MACE-MPA-0+D3(BJ) (machine-learned potential) run on alpha-PbO2-type stannic oxide finished: volume = 12.1 Å³/atom; vs measured: SnO2 (P42/mnm): volume 11.91 Å³/atom (diffraction)
HSE06+D3(BJ) run on S₂SnTe₂Zr [P3m1], ε_[112̄0] = -0.75%, uniaxial finished: volume = 25.2 Å³/atom